Computed values

Q: What does WC give for MgInGa4Se8 (F-43m)?
A: The DOS near EF (about ±0.4 eV) is 0.195 states/eV per atom.

Q: What does r2SCAN give for BaHfSiO5 (C2/c) (remark: doubtful: two programs disagree under PBEsol)?
A: The harmonic mean of the directional hole effective masses is 1.526 m0.

Task: estimate the r2SCAN result for La2InTe (Cmcm).
Answer: volume per atom 34 Å³ per atom

Q: What does SCAN give for InGaTe5 (Cmc21) (remark: doubtful: it includes the strain energy of another functional's geometry)?
A: The formation energy referenced to the Cc phases of In2Te5 and Ga2Te5 is 5.315 meV/atom.

Task: estimate the r2SCAN+D3(BJ) result for MgTe (R-3m).
Answer: volume per atom 33 Å³ per atom
Experiment gives MgTe (P63mc) a volume of 33.00 Å³/atom (diffraction).

Q: What does HSE06 give for BiCuSeO (P4/nmm) (biaxially strained by +0.75% in the (001) plane)?
A: The calculated bandgap is 1.2 eV.
Experimentally, unstrained BiCuSeO (ZrSiCuAs type, P4/nmm) has a band gap of 0.82 eV.

Q: What does PBEsol give for In5AlSb4As2 (P3m1)?
A: The volume per atom is 31 Å³ per atom.

Task: estimate the PBEsol result for CsKCa2As2 (P4mm) (remark: without LO-TO splitting).
Answer: highest-frequency Γ mode without LO–TO splitting 221 cm⁻¹

Q: What does HSE06 give for powellite (CaMoO4) (+2% [001] uniaxial strain)?
A: The calculated bandgap is 4.9 eV.
Experimentally, unstrained CaMoO4 (I41/a) has a band gap of 4.76 eV (single crystal, optical absorption edge).

Q: What does r2SCAN give for SrCaBi2O6 (R3) (-2.25% biaxial strain in the (10-10) plane)?
A: The static dielectric constant ε0 is 22.

Q: What does r2SCAN give for MoNi3 (Pmmn)?
A: The ΔEf is -0.1 eV/atom.

Q: What does PET-OMat-S (machine-learned potential) give for AuSn2 (Pnnm) (under biaxial strain of +4.5% in the (010) plane, other dimensions fixed) (remark: doubtful: it relaxed to a cell whose proportions differ from the given one's by over 8%)?
A: The lowest q = 0 optical phonon frequency ν_opt (minus sign if imaginary) is 31.84 cm⁻¹.

Task: estimate the PBEsol result for AlGeSb (P-3m1).
Answer: single-crystal elastic constant C33 107.3 GPa, single-crystal elastic constant C44 25.90 GPa, Poisson's ratio (Voigt–Reuss–Hill average) 0.276, Vickers hardness (empirical model) 4.282 GPa, longitudinal sound speed in the polycrystalline material 4.537 km/s and polycrystalline shear wave velocity 2.524 km/s

Task: estimate the r2SCAN result for FePtNi (I4mm).
Answer: lowest q = 0 optical phonon frequency ν_opt (minus sign if imaginary) 127.3 cm⁻¹

Q: What does r2SCAN give for ScY3Ag2 (P4/mmm)?
A: The calculated bandgap is 0.0 eV.

Q: What does r2SCAN+D4 give for InGaZnO4 (R3m)?
A: The volume per atom is 12 Å³ per atom.

Task: estimate the GW (G0W0@PBE) result for MgZn7S7Se (P3m1) (same cell size and shape as CdZn7S7Se).
Answer: calculated bandgap 3.0 eV

Q: What does r2SCAN give for LuMoO4F (P-1)?
A: The calculated direct band gap is 4.389 eV.

Task: estimate the r2SCAN result for Fr2BaSrF6 (Fm-3m).
Answer: lattice parameter a 9.853 Å, mass density 5.451 g/cm³, average distance from each atom to its closest neighbor 2.621 Å and mean Fr–neighbor distance (12 nearest neighbors) 3.484 Å

Task: estimate the MACE-MPA-0 (machine-learned potential) result for B5Bi2As2Sb (R3m).
Answer: lowest q = 0 optical phonon frequency ν_opt (minus sign if imaginary) 41.93 cm⁻¹

Q: What does LDA give for CsLi3Br4 (Pm-3m)?
A: The bulk modulus K is 22 GPa.

Q: What does r2SCAN give for Nb8Sn (Fmmm)?
A: The volume per atom is 18 Å³ per atom.

Task: estimate the MACE-MPA-0 (machine-learned potential) result for Hf8Pd (I4/mmm).
Answer: single-crystal elastic constant C44 45.63 GPa, Poisson's ratio (Voigt–Reuss–Hill average) 0.415, longitudinal sound speed in the polycrystalline material 3.281 km/s, polycrystalline shear wave velocity 1.248 km/s and elastic Debye temperature θD 151.9 K

Task: estimate the PET-OMat-S (machine-learned potential) result for TiW2CN2 (P3m1).
Answer: single-crystal elastic constant C44 153.7 GPa, Poisson's ratio (Voigt–Reuss–Hill average) 0.250, longitudinal sound speed in the polycrystalline material 6.822 km/s, polycrystalline shear wave velocity 3.941 km/s and elastic Debye temperature θD 597.9 K

Q: What does HSE06 give for CaGeP2 (I-42d)?
A: The mass density is 3.143 g/cm³, the average distance from each atom to its closest neighbor is 2.452 Å, the lattice parameter a is 6.661 Å, the length of lattice vector c is 8.318 Å and the mean bond length between the Ca site and its 4 nearest neighbours is 2.892 Å.

Q: What does HSE06 give for Rh2MgIn (P4/mmm)?
A: The volume per atom is 16 Å³ per atom.

Q: What does PBEsol give for AsP3 (R3)?
A: The volume per atom is 19 Å³ per atom.

Task: estimate the AM05 result for MgMnPd4Au2N2 (I4/mmm) (remark: not the ground state).
Answer: DOS near EF (about ±0.2 eV) 0.366 states/eV per atom, near-EF spin polarization 7.11 % and maximum local spin moment 3.306 Bohr magnetons

Task: estimate the HSE06 result for ScBa2TaO6 (Amm2) (same cell size and shape as ScPb2TaO6).
Answer: calculated direct band gap 3.019 eV
Measurements on unstrained ScBa2TaO6 (Fm-3m) find a band gap of 4.66 eV (powder, diffuse reflectance).

Q: What does HSE06 give for EuAgSF (P4/nmm)?
A: The volume per atom is 19 Å³ per atom.

Q: What does GW (G0W0@r2SCAN) give for MgZn3S4 (P-43m) (-4.5% biaxial strain in the (001) plane)?
A: The calculated bandgap is 3.9 eV.
In the lab, Zn0.75Mg0.25S (alloy, P63mc) shows a band gap of 3.95 eV (film, 300 K, optical transmission).

Task: estimate the r2SCAN result for CsRbSbF5 (Amm2) (+1.6% biaxial strain in the (100) plane, other dimensions held).
Answer: average distance from each atom to its closest neighbor 2.281 Å and distance from Rb to its farthest first-shell neighbor 3.489 Å